Simulation summary

Compound  Symmetry  System  Functional  Remark  Result  expt.
AlSiTe  R$\bar{3}$m, rhombohedral  -  diffusion Monte Carlo on cohesion (with LDA's fixed nodes)  -  atomisation energy per atom calculated with diffusion QMC 3.88 eV/atom  -
SmMgTl  P$\bar{6}$2m, hexagonal  -  r²SCAN+rVV10  -  G 43.1 GPa; elastic modulus 104 GPa  -
CaIr$_{3}$B$_{2}$(10$\bar{1}$1)  P6/mmm, hexagonal  -  DFT (r2SCAN)  -  surface energy 2.05 J/m2  -
SiAs$_{4}$Se$_{8}$  F$\bar{4}$3m, cubic  -  hybrid DFT (HSE06)  -  computed minimum direct band gap 1.75 eV  -
LiCa$_{3}$OsO$_{6}$  R$\bar{3}$c, rhombohedral  -  DFT (r2SCAN)  -  volume per atom 12.1 A^3/atom  volume 12.17 Å³/atom (290 K, diffraction)
TeSe3O9  Cc  -  DFT (r2SCAN)  -  formation energy per atom -0.68 eV/atom  -
CaCoNiSi$_{2}$  I$\bar{4}$m2, tetragonal  -  DFT-PBEsol  -  volume per atom 14.7 A^3/atom  -
SrAsF5  Pbcm  -  DFT (r2SCAN)  -  bulk modulus B 41 GPa  -
Ag$_{2}$SnSe$_{2}$S(100)  Cmc2$_{1}$, orthorhombic  -  DFT (r2SCAN)  -  ionisation energy 5.56 eV  -
ordered Ge$_{0.125}$Si$_{0.875}$  R3m, rhombohedral  -  hybrid DFT (HSE06)  -  computed bandgap 1.08 eV  -
Sc$_{5}$Sb$_{3}$S  P6$_{3}$/mcm, hexagonal  -  DFT (r2SCAN)  -  highest magnetic moment on any atom 0.18 μ_B; saturation magnetisation μ_0M_s 0.00 T; absolute value of the spin polarization at E$_{F}$ 0.00 %; E(lowest non-FM order) − E(FM) -4 meV per magnetic atom  -
ordered Cd$_{0.5}$Zn$_{0.5}$Te  P$\bar{4}$m2, tetragonal  -  r²SCAN+rVV10  -  formation energy per atom -0.51 eV/atom  -
TiCu2P  I41/amd  (114) surface  DFT (r2SCAN)  -  surface energy 1.45 J/m2  -
NaHfSe$_{2}$  P$\bar{3}$m1, trigonal  -  the RPA on formation and cohesion (on r²SCAN's orbitals)  -  RPA atomization energy per atom 4.43 eV/atom; formation energy E$_{f}$ at the RPA level -1.41 eV/atom  -
Sr$_{3}$Ga$_{2}$O$_{6}$(01$\bar{1}$2)  R$\bar{3}$, rhombohedral  -  DFT (r2SCAN)  -  surface energy 1.06 J/m2  -
BaCaMgP2  Cmc21  (001) surface  r²SCAN+rVV10  may be polar  surface energy 0.82 J/m2  -
CaCuP(10$\bar{1}$3)  P6$_{3}$/mmc, hexagonal  -  DFT (r2SCAN)  -  surface energy 1.10 J/m2  -
wurtzite LiCl(10$\bar{1}$0)  -  -  DFT (r2SCAN)  -  surface energy 0.25 J/m2  -
MgHfO$_{3}$  R3c, rhombohedral  -  r²SCAN0  -  computed bandgap 8.18 eV  -
CNS$_{2}$F$_{5}$  P$\bar{1}$, triclinic  -  r²SCAN+rVV10  -  bulk modulus B 11 GPa  -
Hf$_{15}$SiO$_{32}$  P1, triclinic  -  G0W0 with the Bethe-Salpeter equation (from r²SCAN)  -  computed E$_{g}$^opt (G0W0+BSE) 5.71 eV; computed electron–hole binding energy counted in the optical gap E$_{opt}$ 0.64 eV  -
LiSnS$_{2}$  R$\bar{3}$m, rhombohedral  -  r²SCAN+rVV10  -  volume per atom 19.1 A^3/atom  -
NaScS$_{2}$(10$\bar{1}$4)  R$\bar{3}$m, rhombohedral  -  DFT (r2SCAN)  -  ionisation energy 5.47 eV  -
ZrSe$_{2}$S  P2$_{1}$/m, monoclinic  -  r²SCAN+rVV10  -  ρ 5.13 g/cm³; formation energy ΔE$_{cp}$ relative to the most competing phases -14 meV/atom; E$_{coh}$ per atom 4.95 eV/atom  -